PBEsol run on Al3As4In3Sb2 in P2, no. 3, Zn_In (next to 2 As and 2 Sb), sublattice concentration 1/6 finished: theoretical width of the largest electronic gap close to EF = 0.373 eV, theoretical E_gap (HOMO-LUMO) = 0.000 eV
HSE06 run on O2Si in C2/m, no. 12, Fe_Si (site 1 of 3), sublattice concentration 1/12 finished: theoretical width of the largest electronic gap close to EF = 2.061 eV, theoretical E_gap (HOMO-LUMO) = 2.061 eV, total magnetic moment per cell = 4 μ_B, largest local spin magnetic moment μ_spin = 3.232 μ_B; vs experimental value: undoped O2Si (phase not stated): band gap 8.6 eV (bulk)
HSE06 run on hexagonal TeZn in P6_3mc, no. 186, Sc_Zn, sublattice concentration 1/18 finished: theoretical width of the largest electronic gap close to EF = 1.975 eV, theoretical E_gap (HOMO-LUMO) = 0.081 eV, largest local spin magnetic moment μ_spin = 0.640 μ_B; vs experimental value: TeZn (P63mc): band gap 2.3 eV (nanostructure, micro-photoluminescence of single nanowires at room temperature)
HSE06 run on alpha-CdP2, Br_P (site 2 of 2), sublattice concentration 1/16 finished: theoretical width of the largest electronic gap close to EF = 1.881 eV, theoretical E_gap (HOMO-LUMO) = 1.881 eV; vs experimental value: undoped CdP2 (phase not stated): band gap 2.02 eV
TM run on GeN8Si3Sn2 in Cm, no. 8 finished: theoretical width of the largest electronic gap close to EF = 1.988 eV, theoretical E_gap (HOMO-LUMO) = 1.988 eV
r2SCAN run on BaIn2Te4 in Cccm, no. 66, P_Te (site 1 of 2), sublattice concentration 1/16 (remark: doubtful) finished: theoretical width of the largest electronic gap close to EF = 0.641 eV
GW (G0W0@HSE06) run on K3YV2O8 in P-3m1 finished: theoretical width of the largest electronic gap close to EF = 6.355 eV, theoretical E_gap (HOMO-LUMO) = 6.355 eV
PBEsol+D3 run on AsIn8P6Sb in Amm2, no. 38, V_In^{0} (next to 4 P), periodic cell with 32 atoms finished: theoretical width of the largest electronic gap close to EF = 0.370 eV, theoretical E_gap (HOMO-LUMO) = 0.000 eV
HSE06 run on HfTiGe2O8 in Cm, neutral Ti-on-Ge antisite (site 2 of 2), 36-atom cell finished: theoretical width of the largest electronic gap close to EF = 4.530 eV, theoretical E_gap (HOMO-LUMO) = 4.530 eV
HSE06 run on alpha-Ga4GeO8 in C2/m, no. 12 finished: theoretical width of the largest electronic gap close to EF = 4.249 eV, theoretical E_gap (HOMO-LUMO) = 4.249 eV
vdW-DF3-opt2 run on AlN3SiSr in P2_1, no. 4 finished: theoretical width of the largest electronic gap close to EF = 3.350 eV, theoretical E_gap (HOMO-LUMO) = 3.350 eV
r²SCAN+D4 run on AlAs2Ga3P2 in Pm, no. 6, Al_Ga^{0} (site 2 of 3), periodic cell with 32 atoms finished: theoretical width of the largest electronic gap close to EF = 1.726 eV, theoretical E_gap (HOMO-LUMO) = 1.726 eV
HSE06 run on FeK3O2 in P4_12_12, no. 92, N_O, sublattice concentration 1/8 (remark: doubtful) finished: theoretical width of the largest electronic gap close to EF = 1.528 eV
HSE06 run on GeSi11 in R3, As substituting for Ge, 1 in 4 finished: theoretical width of the largest electronic gap close to EF = 0.807 eV, theoretical E_gap (HOMO-LUMO) = 0.000 eV
HISS run on Hf4SSe7 in Pm, no. 6, Zr_Hf (site 3 of 4), sublattice concentration 1/8 finished: theoretical width of the largest electronic gap close to EF = 1.459 eV, theoretical E_gap (HOMO-LUMO) = 1.459 eV
r2SCAN run on Cd5STe4 in I-4m2, Se substituting for S, 1 in 5 finished: theoretical width of the largest electronic gap close to EF = 1.060 eV, theoretical E_gap (HOMO-LUMO) = 1.060 eV